First-principles data

| formula | symmetry | system | functional | remark | E_vac − E_VBM [eV] | experiment |
|---|---|---|---|---|---|---|
| bismuth orthoniobate | Cmc21, orthorhombic | (110)-oriented surface, 11.3 Å film | LDA | - | 6.8 | - |
| RbMgAgTe2 | - | (100)-oriented slab, about 9 Å thick | r2SCAN | - | 4.3 | - |
| CsInBr3 | R-3, rhombohedral | (10-10)-oriented surface, 4.7 Å film | PBEsol | - | 5.4 | - |
| Hf4ZrSe8Te2 | Cm | sheet, 2 layers | r2SCAN+D3(BJ)-ATM | - | 5.2 | - |
| LaVO4 | I41/a | (001) surface, 8.9 Å film | PBEsol | - | 6.8 | - |
| ScAl5N6 | P31m | (10-10) surface, 4.8 Å film | HLE16 | - | 6.6 | - |
| InAlN2 | Pna21 | (010) surface, 6.6 Å film | r2SCAN | - | 5.7 | - |
| HfZrS2Se2 | Pm, monoclinic | two-dimensional (2D) nanosheet, 1 layer | HSE06+D3(BJ) | doubtful | 6.4 | - |
| SnPS3 | R-3, rhombohedral | two-dimensional (2D) nanosheet, 2 layers | LDA | - | 5.9 | - |
| Pt3Se4Te2 | - | V substituting for Pt (next to 3 Se and 3 Te) in a sheet, 1 in 9 | HSE06 | doubtful | 5.2 | - |
| YGaSe2 | R-3m, rhombohedral | (11-20)-oriented surface, 6.0 Å film | BEEF-vdW | - | 4.4 | - |
| Cd6S2Se3Te | P31m, trigonal | (10-10)-oriented surface, 19.3 Å film | PBEsol+D3(BJ) | - | 5.7 | - |
| ScInS3 | P21/m | sheet, 1 layer | LDA | - | 6.5 | - |
| MgZn5Se4Te2 | P31m | (10-10) surface, 12.4 Å film | r2SCAN | - | 5.9 | - |
| tin(II) selenide | I4/mmm, tetragonal | (110)-oriented surface, 6.0 Å film | HSE06 | - | 4.4 | SnSe (orthorhombic (GeS-type, Pnma)): ionisation energy = 4.92 eV ((100) face, XPS secondary cut-off) |
| Sc2InN3 | C2/c, monoclinic | (010)-oriented surface, 14.4 Å film | PBEsol | - | 4.2 | - |